First-principles data

According to rVV10, C5H6O2 [#14] (external pressure of 3 GPa) has a cell volume per atom of 7 A^3/atom. Measurements on C5H6O2 (P21/c) at ambient pressure find a volume of 9.14 Å³/atom (163 K, diffraction).
According to PET-OMat-S (machine-learned potential), D022 tantalum trialuminide has a cell volume per atom of 16 A^3/atom. In the lab, it shows a volume of 15.75 Å³/atom (293 K, diffraction).
According to r²SCAN+rVV10, ordered MoTe1.75Se0.25 [#8] ((100)-plane biaxial strain: -3.6%) has a theoretical electronic band gap of 0.8 eV.
According to PBEsol, BeCd3S2Se2 [#160] has a theoretical min. direct gap of 0.796 eV.